ReMnB2 (Amm2) by DFT-r2SCAN -> volume 9.3 Å³ per atom
CuZn2Au3Si2Te8 (P2) by DFT-HSE06 -> volume 39.6 Å³ per atom
Rh3Sn2Bi (P-62m) by DFT-r2SCAN -> volume 19.9 Å³ per atom
Cs6CdGeSb4 (P21/m) by DFT-r2SCAN -> volume 50.0 Å³ per atom
Cr5B3 (I4/mcm) by DFT-r2SCAN -> volume 9.0 Å³ per atom; vs experiment: volume 9.91 Å³/atom (diffraction)
KNaLi2Mg2Si2S8 (Pca21) by r2SCAN+rVV10 -> volume 21.4 Å³ per atom
InPb2 (P-3m1) by DFT-r2SCAN -> volume 29.7 Å³ per atom
Ra6Pt2TlBi (Pmn21) by r2SCAN+rVV10 -> volume 44.7 Å³ per atom
In2GeTe (I-42d) by DFT-r2SCAN -> volume 32.7 Å³ per atom
XeF2 (I4/mmm), no spin by HSE06+D3 -> volume 21.8 Å³ per atom
TiO2 (C2/m) by DFT-r2SCAN -> volume 13.7 Å³ per atom; vs experiment: TiO2 (P42/mnm): volume 10.38 Å³/atom (diffraction)
Na6Pd3TeS5 (Cm) by rev-vdW-DF2 -> volume 21.7 Å³ per atom